DFT results

When the fcc cadmium metal(001) surface (slab thickness = 13.5 Å) is calculated with DFT (PBE), the vacuum work function is 4.17 eV. When Cd (P63/mmc) is measured, the work function is 4.11 eV (photoelectric). We ran MACE-MPA-0 (machine-learned potential) on a neutral O vacancy (site 2 of 3) in SnSi3O8 in Immm (36-atom cell, from the pure elements) and found that its E_form is 4.30 eV. When a slab cut parallel to the (110) plane of boron arsenide (film thickness ~14 Å) is calculated with DFT (PBE), the VBM depth below vacuum is 5.08 eV. When ordered W0.5Mo0.5Se1.5Te0.5 in P3m1, #156 is calculated with SCAN, the computed largest spacing between adjacent energy levels near the Fermi level is 0.755 eV and the computed energy gap between occupied and unoccupied states is 0.755 eV. We ran PET-OMAD-S (machine-learned potential) on a sheet of TaMoTe2Se2 and found that its ΔHf is -0.54 eV atom⁻¹. We ran r2SCAN0 on a nitrogen dopant on an oxygen site (N_O) (site 3 of 6) in MgO3Zn2 in P3m1, #156 (16.7% N substitution) and found that its computed largest spacing between adjacent energy levels near the Fermi level is 0.495 eV, its computed energy gap between occupied and unoccupied states is 0.000 eV, its total spin moment ms of the cell is 1 Bohr magnetons and its largest on-site spin moment is 0.734 Bohr magnetons. Experimentally, MgO3Zn2 (alloy, P63mc) has a band gap of 3.99 eV (film, optical transmission). When ordered Ga0.5Al1.5O3 in Cm, #8 is calculated with PBE0@PBE, the computed VBM–CBM gap is 6.09 eV. In experiments on Ga0.5Al1.5O3 (alloy, R-3c), the band gap is 7.88 eV (film, XPS energy-loss onset). When a substitutional tin impurity (Sn_Si) in diamond cubic silicon (substitution level 1/54) is calculated with HSE06@PBE, the computed largest spacing between adjacent energy levels near the Fermi level is 1.201 eV and the computed energy gap between occupied and unoccupied states is 1.201 eV. In the lab, undoped Si (diamond cubic, Fd-3m) shows a band gap of 1.12 eV (300 K, absorptance spectroscopy with Tauc analysis). When the B20 manganese monosilicide(001) surface in P213, #198 (slab thickness = 6.8 Å) is calculated with DFT-LDA, the vacuum work function is 4.33 eV. When the (110) surface of Ta2O5 in Cmmm (7.3 Å film) is calculated with DFT-LDA, the EA is 4.23 eV. In experiments on Ta2O5 (phase not stated), the electron affinity is 3.3 eV. We ran DFT (PBEsol) on ordered InGa0.5Al0.5S3 in Cm, #8 and found that its average distance between In and its 5 nearest neighbours is 2.586 angstrom. When the N5NbTi2Zr2(100) surface in C2/m, #12 (slab thickness = 4.5 Å) is calculated with DFT (PBE), the mean nearest-neighbour (NN) spacing is 2.025 angstrom, the vertical distance between the film's topmost and bottommost nuclei is 3.368 angstrom and the shortest interatomic distance d_min is 1.973 angstrom.